crystal & space group & method & average volume per atom [Å3/atom] & experiment \\
\hline
Cs2HfBr2Cl3I & No. 42 & HSE06 & 38.2 & - \\
Ti2V2Si2C & Cm & PBEsol & 13.0 & - \\
TiAg4 & No. 87 & r2SCAN & 16.8 & - \\
SmScSi & No. 139 & PBEsol & 23.5 & volume = 23.48 Å³/atom (diffraction) \\
SnHg3S4 & No. 215 & HSE06 & 27.8 & - \\
MoIr2Rh4Ga & P4/mmm & OFR2 & 13.9 & - \\
ScIrO4 & No. 14 & r²SCAN+rVV10 & 11.0 & - \\
PdPtAs4 & No. 14 & r2SCAN & 18.2 & - \\